DFT results

1. ordered Sn0.25Ge0.25Si0.5O2 (Cmm2, orthorhombic), +2.4% uniaxial strain along [100]: MACE-MPA-0+D3(BJ) (machine-learned potential) energy relative to the unstrained cell 7.032 meV/atom, uniaxial stress, positive in tension 9.778 GPa
2. ordered Mg0.5Zn0.5Ir2O4 (F-43m, cubic): PBEsol+U (remark: doubtful) hole mass (harmonic mean over directions) 5.001 m_e
3. vanadium selenide (VSe2), 2D sheet: SevenNet-l3i5 (machine-learned potential) mean in-plane Young's modulus of the sheet 42.92 N/m
4. Ti2S3Se, sheet, +2% uniaxial strain along a shortest lattice vector: DFT (LDA) energy relative to the unstrained cell 2.662 meV/atom, uniaxial stress, positive in tension 1.487 N/m
5. CdSiN2 (R3m, rhombohedral), on the lattice of ZnSiN2: DFT-PBE calculated smallest direct gap 0.226 eV
6. rock-salt HfC (Fm-3m, cubic), +3% biaxial strain in the (110) plane, other dimensions held: MACE-MPA-0 (machine-learned potential) (remark: without LO-TO splitting) top optical phonon 330 cm⁻¹
7. titanium niobium oxide (TiNb3O8) (Immm, orthorhombic), -3% biaxial strain in the (001) plane: DFT-PBEsol volume 10.8 Å³ per atom
8. wurtzite GaAs: WC (remark: without LO-TO splitting) top optical phonon 268 cm⁻¹ [experiment: GaAs (P63mc): highest zone-centre phonon 267 cm⁻¹ (nanostructure, Raman scattering at room temperature)]
9. NiClI, 2D sheet: DFT-PBEsol (remark: doubtful) work function 4.77 eV
10. magnesium calcium chloride (MgCaCl4) (P2/m, monoclinic): PBE+D3(BJ) volume 24.8 Å³ per atom
11. lithium niobium silver oxide (LiNb2AgO6) (R32, rhombohedral), +2% uniaxial strain along [0001]: HSE06@PBE calculated smallest direct gap 3.306 eV
12. vacancy-ordered double perovskite ZrRb2Cl6: DFT-PBE volume 31.8 Å³ per atom [experiment: volume 29.29 Å³/atom (diffraction)]
13. Al3P2As (I-4m2, tetragonal), on the lattice of Ga3P2As: GW (G₀W₀@PBE) calculated band gap 2.14 eV
14. Ga4N2PAs (I-42m, tetragonal): vdW-DF-C09 (remark: doubtful: it includes the strain energy of another functional's geometry) energy of formation -0.28 eV per atom
15. BiSbSTe2 (R3m): PBEsol+D3(BJ) (remark: doubtful: the gap is so narrow that the bands may be inverted) hole mass (harmonic mean over directions) 0.071 m_e
16. ordered Sr0.5Ca0.5SnO3 (Fm-3m, cubic): revTPSS mean electron mass 0.20 electron masses